Computed values

| Formula | Symmetry | Case | Method | Theoretical E_gap [eV] | experiment |
|---|---|---|---|---|---|
| tetragonal GaAl2As3 | I-4m2, no. 119 | under biaxial strain of +2.4% in the (110) plane, other dimensions fixed | HSE | 1.82 | - |
| orthorhombic ZrWO4 | Cmmm, no. 65 | - | MS2 | 0.00 | - |
| orthorhombic Cu2CdSiS2Te2 | Fmm2, no. 42 | - | HSE | 1.19 | - |
| tetragonal MgZnTe2 | I-42d, no. 122 | (110) in-plane biaxial strain of +1% | HSE | 2.58 | - |
| trigonal InGa3N3As | P3m1, no. 156 | - | HSE | 0.00 | - |
| hexagonal RbBaSb | P63/mmc, no. 194 | - | LAK | 0.79 | - |
| orthorhombic Ga3Al2AsSb4 | Imm2, no. 44 | +0.75% uniaxial deformation along [010] | HSE | 0.95 | - |
| wurtzite magnesium selenide | - | +0.75% uniaxial deformation along [11-20] | DFT-LDA | 2.53 | unstrained MgSe (zincblende, F-43m): band gap 4.0 eV |
| 10H-zinc sulphide | P63mc, no. 186 | (11-20) in-plane biaxial strain of -1.5% | DD-r2SCANH | 4.00 | unstrained ZnS (β, F-43m): band gap 3.6 eV (0 K) |
| Rb2GeF6 | Fm-3m | on the lattice of Cs2GeF6 | DFT-LDA | 6.11 | - |
| monoclinic InGa2NSb2 | Cm, no. 8 | - | vdW-DF3-opt1 | 0.00 | - |
| triclinic MgSb4O8 | P-1, no. 2 | using the MgBi4O8 cell parameters | PBEsol+D3(BJ) | 1.46 | - |
| SrBi2Sc2O7 | R32 | - | r²SCAN | 3.96 | - |
| orthorhombic KTlSe3 | Cmc21, no. 36 | - | evGW@r2SCAN | 1.64 | - |
| rhombohedral InGa3AlN5 | R3m, no. 160 | (0001) in-plane biaxial strain of -1.6% | DFT-LDA | 0.82 | - |
| tetragonal GaAl2N3 | I-4m2, no. 119 | - | HSE06@PBE | 4.53 | GaAl2N3 (alloy, P63mc): band gap 4.87 eV (film, optical transmittance and reflectance) |
| orthorhombic CaLa2AgAl3Ge2 | Amm2, no. 38 | - | MS-PBEl | 0.00 | - |
| triclinic Nb2O5 (niobium(V) oxide) | P-1, no. 2 | using the V2O5 cell parameters | HSE06+D3(BJ) | 4.55 | unstrained Nb2O5 (phase not stated): band gap 3.48 eV |
| tetragonal K2SCl4I2 | I4/m, no. 87 | - | r²SCAN | 1.58 | - |
| orthorhombic TaTi3Mo4 | Pmm2, no. 25 | using the TaW3Mo4 cell parameters | HSE | 0.00 | - |
| tetragonal Pd2Ge | I4/mmm, no. 139 | - | HSE | 0.00 | - |
| rhombohedral Ba2AuN | R-3m, no. 166 | using the Sr2AuN cell parameters | EV93 | 0.60 | - |
| hexagonal AuB3 | P-6m2, no. 187 | - | HSE | 0.00 | - |
| monoclinic Sn3S4Se2 | C2/m, no. 12 | -1.5% uniaxial deformation along [010] | HSE12 | 1.70 | - |